[PET-OMat-S (machine-learned potential)] tetragonal CoRh8 [I4/mmm, no. 139], at 4 GPa: volume per atom = 13.5 A^3/atom
[r2SCAN] In2O3 [C2/m], +3% biaxial strain in the (001) plane (remark: doubtful): orientationally averaged effective hole mass (harmonic average) = 3.069 m_0
[PBEsol] WCu6Al5 [Cmmm]: volume per atom = 13.1 A^3/atom
[PET-OMAD-S (machine-learned potential)] CsCl-type BrLi: volume per atom = 20.8 A^3/atom [observed: BrLi (Fm-3m): volume 20.81 Å³/atom (diffraction)]
[r2SCAN] monoclinic Cu2HgSeSiTe3 [Cm, no. 8], +3% equibiaxial strain in (100): volume per atom = 27.7 A^3/atom
[MACE-MPA-0+D3(BJ) (machine-learned potential)] trigonal Ca3Cu2Mg2P4 [P-3m1, no. 164]: B0 = 77 GPa
[r2SCAN+rVV10] orthorhombic Ag2O2Pd [Immm, no. 71], +1% equibiaxial strain in (010): energy relative to the unstrained structure = 1.249 meV atom⁻¹, avg. in-plane stress (+ = tension) = 1.605 GPa
[HSE06] monoclinic BaGe3Te4 [Pm, no. 6]: E_onset (α = 10 μm⁻¹) = 1.437 eV, optical reflectivity at a wavelength of 589 nm = 40.62 %, refractive index n (λ = 589 nm) = 4.005, optical extinction coefficient at a wavelength of 589 nm = 1.389, refractive index n (λ = 193 nm) = 1.310, optical extinction coefficient at a wavelength of 193 nm = 2.060
[WC] CdAu2Ga [P63/mmc]: calculated band gap Eg = 0.00 eV
[PBEsol] cubic AuSn [Pm-3m, no. 221]: ΔHf = -0.06 eV per atom [observed: AuSn (hexagonal, P63/mmc): formation enthalpy -30.5 kJ/mol (298 K)]
[HSE06] rhombohedral Cd2Ga3Zn3 [R32, no. 155], +3% (0001) biaxial strain, out-of-plane dimension fixed (remark: doubtful): density of states within about 0.2 eV of the Fermi energy = 0.254 states/eV per atom
[rev-vdW-DF2] rhombohedral Sb3Te8V [R-3m, no. 166]: density of states within about 0.4 eV of the Fermi energy = 0.664 states/eV per atom, near-EF spin polarization = 9.66 %, maximum local spin moment = 1.399 μ_B
[PBEsol] monoclinic Fe4Ni3Pt [C2, no. 5]: density of states within about 0.2 eV of the Fermi energy = 0.937 states/eV per atom, near-EF spin polarization = -53.03 %, maximum local spin moment = 2.671 μ_B
[r2SCAN] InNi4 [Immm], spins alternating (110) planes: magnetic moment = 0.00 μ_B/atom
[r2SCAN] MnIrPt6 [I4/mmm], +2.4% biaxial strain in the (001) plane: magnetic moment = 0.00 μ_B/atom
[r2SCAN] SrCuMn2F8 [Cmmm] (remark: doubtful): density = 4.066 g/cm^3, mean NN distance = 2.079 Å, cell parameter a = 6.895 Å, lattice constant b = 7.307 Å, c = 6.696 Å, mean distance between the manganese site and the 6 closest atoms = 2.111 Å